Simulation summary

W₂Co₈NiGa (space group P3m1) by r2SCAN (remark: doubtful: it includes the strain energy of another functional's geometry) => formation energy per atom 0.1 eV/atom
Hf₂IrGa₃ (space group R-3m) by PBEsol => D(E) averaged from about 0.2 eV below to about 0.2 eV above EF 0.523 states/eV per atom
Nb₄TiC₃ (space group P6₃/mmc) by MACE-MPA-0 (machine-learned potential) => C44 65.77 GPa, Poisson's ratio (Voigt–Reuss–Hill average) 0.344, isotropic aggregate VP 7.160 km s⁻¹, transverse sound velocity vt of the polycrystalline aggregate 3.490 km s⁻¹, Debye temperature derived from elastic moduli 493.2 K
Fe9Ge (space group C2/m) by r2SCAN => net spin moment 2.2 μ_B/atom
Ru3CuAl4 (space group P2/m) by PBEsol => formation energy per atom -0.5 eV/atom
BiCrBr₆ (space group C2) by LAK (remark: doubtful: it includes the strain energy of another functional's geometry) => formation energy per atom -1.1 eV/atom
chromium diboride (space group R-3m) by PBEsol => cell volume per atom 8 Å³/atom; vs experiment: CrB2 (P6/mmm): volume = 7.82 Å³/atom (diffraction)
1T-palladium diselenide (space group P-3m1), uniaxial [0001] strain of -1.2% by r2SCAN => cell volume per atom 20 Å³/atom; vs experiment: unstrained PdSe2 (Pbca): volume = 21.20 Å³/atom (diffraction)
Cs2NaBi (space group P63/mmc) by r2SCAN (remark: doubtful) => harmonic average of the effective mass of holes over crystal directions 0.823 m_0
LaMoN₃ (space group P2₁/m), -1% biaxial strain parallel to (001) by r2SCAN => energy relative to the unstrained structure 2.058 meV/atom, avg. in-plane stress (+ = tension) -1.866 GPa
LaMn₃O₄ (space group Pm-3n) by TM => net spin moment 1.4 μ_B/atom
Mg3ScTe4 (space group Cmmm), on the lattice of Mg3YTe4 by HSE06 => calculated band gap 0.0 eV
MnRh₂Se₄ (space group C2/m), using the CoRh₂Se₄ cell parameters by r2SCAN => D(E) averaged from about 0.2 eV below to about 0.2 eV above EF 0.126 states/eV per atom, spin polarisation near the Fermi level -1.23 %, maximum local spin moment 4.176 μ_B
LiRuNiGa (space group F-43m) by RPA@r2SCAN (remark: doubtful: it includes the strain energy of another functional's geometry) => formation energy per atom -0.2 eV/atom
Pb₃SiC (space group Cm) by LDA => D(E) averaged from about 0.2 eV below to about 0.2 eV above EF 0.260 states/eV per atom
IrNiFe2Ag3 (space group Cm) by PBEsol => cell volume per atom 14 Å³/atom